{"formula": "GaAl3As4", "sg": "P-43m", "case": "(100) surface", "xc": "RPBE", "E_ads(N) from RPBE [eV]": 0.96}
{"formula": "NaSi", "sg": "C2/c, monoclinic", "xc": "r²SCAN+rVV10", "average volume per atom [A^3/atom]": 23, "measured": "volume = 24.23 Å³/atom (293 K, diffraction)"}
{"formula": "(11-20) CsW3Te3 surface", "sg": "P63/m, hexagonal", "xc": "r²SCAN+rVV10", "workfunction [eV]": 3.4}
{"formula": "Ta2NiPt3", "sg": "Pmm2, orthorhombic", "xc": "r²SCAN", "average volume per atom [A^3/atom]": 15}
{"formula": "MgTlAs", "sg": "P4/nmm, tetragonal", "case": "V_Mg^{0}", "xc": "r²SCAN", "ΔM_tot per vacancy [μ_B]": 0.00}
{"formula": "(001) InGaO3 surface", "sg": "Pnma, orthorhombic", "xc": "r²SCAN", "valence band maximum below the vacuum level [eV]": 6.9}
{"formula": "Y3Al3Mo2O12", "sg": "Ia-3d, cubic", "xc": "r²SCAN+U", "theoretical electronic band gap [eV]": 3.1}
{"formula": "Mg2BN2F", "sg": "P-6m2, hexagonal", "xc": "r²SCAN+rVV10", "average volume per atom [A^3/atom]": 13}